At the PET-OMat, harmonic, on a structure that the potential relaxed and DFT didn't level, wurtzite GaN (P63mc) (remark: without LO-TO splitting) shows a highest zone-center phonon of 666 cm⁻¹. Experiment gives it a highest zone-centre phonon of 692 cm⁻¹ (300 K, inelastic x-ray scattering).